First-principles data

Formula	Space group	System	observed	Theory	Calculated largest E_g near the Fermi energy [eV]	Calculated E_LUMO − E_HOMO [eV]
Na3Sn2F6Cl	R-3c, #167	substitutional lead on the sodium site (site 2 of 2), 1 in every 6 substituted	undoped Na3Sn2F6Cl (R-3c): band gap 3.88 eV (UV-vis-NIR diffuse reflectance)	r2SCAN+rVV10	1.772	0.000
trirutile-type MgTa2O6	-	substitutional gold on the magnesium site, 1 in every 4 substituted	MgTa2O6 (P42/mnm): optical gap 4.28 eV (at an unstated temperature, from the absorption edge in transmission, on a single crystal)	r2SCAN+D3(BJ)	0.734	0.217
Ga3Al3PAs5	P1, #1	-	-	LDA	1.094	1.094
indium gallium aluminum arsenide In3Ga4AlAs8	Amm2, #38	-	-	DD-r2SCANH	0.979	0.979